KGeIO6 in P312
functional: DFT-HSE06
calculated least direct gap: 4.75 eV

P-AuBr
functional: DFT-HSE06
calculated least direct gap: 2.53 eV

β-GaSe in P6$_{3}$/mmc, #194
functional: HSE06+D3
calculated least direct gap: 1.82 eV
density: 5.21 g/cm³
energy above competing phases: -88 meV/atom
experimental value: smallest direct gap 1.97 eV (powder, diffuse reflectance), density 5.03 g/cm³ (hexagonal)

Cs$_{2}$CuS$_{2}$H in C2/m, #12
functional: DFT-HSE06
calculated least direct gap: 2.65 eV

TlZnCl3 in Pnma
functional: DFT-HSE06
calculated least direct gap: 4.47 eV

PbF2 in Fm-3m
functional: HSE06+D3
calculated least direct gap: 5.86 eV
density: 7.91 g/cm³
energy above competing phases: -197 meV/atom
experimental value: band gap 5.0 eV (CaF2 type, approximate), density 7658 kg/m³ (cubic, fluorite type (C1))

Tl$_{2}$LiCsO$_{4}$ in P2/m, #10
functional: DFT-r2SCAN
calculated least direct gap: 1.26 eV

CuBe2GaTe4 in I-42m
functional: HSE06+D3
calculated least direct gap: 2.35 eV
density: 5.80 g/cm³

vacancy-ordered double perovskite Rb$_{2}$TeBr$_{6}$ in Fm$\bar{3}$m, #225
functional: DFT-HSE06
calculated least direct gap: 2.76 eV

CdI$_{2}$ in R$\bar{3}$m, #166
functional: DFT-HSE06
calculated least direct gap: 3.39 eV
experimental value: CdI2 (P63mc): smallest direct gap 3.8 eV (at an unstated temperature, by optical reflectivity, on a single crystal)

Ga$_{2}$TeS$_{2}$ in I4$_{1}$md, #109
functional: HSE06+D3
calculated least direct gap: 3.12 eV
density: 4.49 g/cm³
energy above competing phases: -9 meV/atom

LiLaS2 in R-3m
functional: r2SCAN+rVV10
calculated least direct gap: 3.56 eV

GaTlO$_{2}$ in R32, #155
functional: DFT-HSE06
calculated least direct gap: 3.50 eV

AlCsSiO$_{4}$ in P6$_{3}$, #173
functional: DFT-HSE06
calculated least direct gap: 6.50 eV

TlBF$_{6}$ in P2$_{1}$, #4
functional: DFT-HSE06
calculated least direct gap: 3.83 eV

LiBe4AlN4 in C2/m
functional: DFT-HSE06
calculated least direct gap: 5.80 eV

PbK$_{2}$F$_{6}$ in P$\bar{3}$m1, #164
functional: DFT-HSE06
calculated least direct gap: 5.55 eV

Al$_{2}$Cs$_{4}$O$_{5}$ in P$\bar{3}$m1, #164
functional: DFT-HSE06
calculated least direct gap: 3.93 eV

K$_{3}$TeCl in Pnma, #62
functional: DFT-HSE06
calculated least direct gap: 2.84 eV

YGaGeO5 in Pbam
functional: DFT-HSE06
calculated least direct gap: 5.33 eV

AcKTe$_{2}$ in R$\bar{3}$m, #166
functional: DFT-HSE06
calculated least direct gap: 2.98 eV

rhombohedral BiI3 in R-3
functional: DFT-HSE06
calculated least direct gap: 3.09 eV
experimental value: smallest direct gap 1.96 eV (single crystal, spectroscopic ellipsometry)

Ba$_{2}$CaO$_{6}$ in C2/c, #15
functional: DFT-HSE06
calculated least direct gap: 3.91 eV

AlInS$_{3}$ in Cc, #9
functional: DFT-HSE06
calculated least direct gap: 3.39 eV